Computed values

Ni2AuSn [Fm-3m] by DFT (LDA) => density of states within about 0.2 eV of the Fermi energy 0.558 states/eV per atom, average band velocity magnitude at E_F 6.349 10⁵ m/s
Ge1 Mg2 O6 Sn1 [R3, rhombohedral] by DFT (r2SCAN) => calculated band gap E_g 3.3 eV
(100) Ga1 N6 Sc5 surface [C2/m, monoclinic], 13.5 Å film by PET-MAD-S 1.6+D3(BJ) (machine-learned potential) => surface formation energy 1.7 J/m2
La1 Lu1 O6 Y2 [Cm, monoclinic] by MACE-MPA-0+D3(BJ) (machine-learned potential) => Hill-averaged shear modulus G_H 46.75 GPa, E_VRH 125.5 GPa, maximum phonon frequency at Γ (simulation cell) 577.6 cm-1, ν_VRH 0.342, longitudinal acoustic velocity (polycrystalline average) 5.280 km s⁻¹, v_t (polycrystal) 2.587 km s⁻¹
1T-tantalum diselenide, 2D sheet, 1 layer by DFT (r2SCAN) (remark: doubtful: it includes the strain energy of another functional's geometry) => formation energy -0.9 eV per atom
Co1 Pd1 [P-6m2, hexagonal] by DFT-PBEsol => density of states within about 0.2 eV of the Fermi energy 1.013 states/eV per atom, average band velocity magnitude at E_F 3.356 10⁵ m/s, spin polarisation near the Fermi level -72.74 %, max. atomic spin moment m_s 1.942 μ_B [lab value: Co1 Pd1 (phase not stated): ordered moment 2 μB (for Co, neutron diffraction)]
B1 N2 Na3 [P21/c, monoclinic] by DFT (r2SCAN) => lattice parameter a 5.673 angstrom, unit-cell edge length b 7.873 angstrom, lattice parameter c 7.807 angstrom [lab value: a = 5.724, b = 7.944, c = 7.893 Å (X-ray powder diffraction, on the paper's own axes)]
corundum-type Ti2O3 [R-3c], (0001) surface, 7.0 Å film by SevenNet-l3i5 (machine-learned potential) => surface formation energy 1.2 J/m2